Computed values

[r2SCAN+rVV10] GdAuTe2 (space group No. 113): bulk modulus = 49 GPa
[r2SCANh] K3Ta3O6(BO3)2 (space group No. 189): volume = 13.0 Å³/atom [lab value: volume 13.02 Å³/atom (diffraction)]
[HSE06+D3] OsAl2 (space group No. 139): volume = 13.2 Å³/atom
[r2SCAN meta-GGA] BiTaO4 (space group P-1): electronic permittivity by r2SCAN = 5.61
[r2SCAN meta-GGA] Ti3PdC2 (space group P63/mmc): shear modulus = 79 GPa, Young's modulus = 209 GPa
[HSE06 hybrid DFT] perovskite lanthanum lutetium oxide: calculated least direct gap = 6.33 eV [lab value: optical gap 5.6 eV (perovskite)]
[Boltzmann equation in r2SCAN+rVV10] kyanite (Al2SiO5) (space group P-1): share of the lattice thermal conductivity that is tunnelling between modes at 300 K by the Boltzmann equation in r2SCAN = 3.17 %, ratio of the best direction's lattice thermal conductivity to the worst's at 300 K by the Boltzmann equation in r2SCAN = 1.24, lattice thermal conductivity in its worst direction at 300 K by the Boltzmann equation in r2SCAN = 23.49 W/(m K), mean width of the phonons, as a share of their frequency, at 300 K by the Boltzmann equation in r2SCAN = 0.72 %, mean lattice thermal conductivity in r2SCAN with dispersion forces at 300 K = 25.5 W/(m K) [lab value: thermal conductivity 14.2 W/(m K) (kyanite, polycrystal, 298 K)]
[r2SCAN+rVV10] Rb2GeSe3 (010) surface (space group No. 12): surface energy = 0.23 J/m2